Calculated properties

- Au1 Ga1 Mg1 Se3 in Cm, No. 8: r2SCAN+D3(BJ) (remark: doubtful: the gap is so narrow that the bands may be crossed or inverted) calculated band gap 0.1 eV
- cubic MgO₂, -1% biaxial strain in the (001) plane: HSE06 calculated band gap 6.4 eV [observed: MgO2 (Pa-3): optical gap = 4.41 eV (nanostructure, UV-Vis absorption)]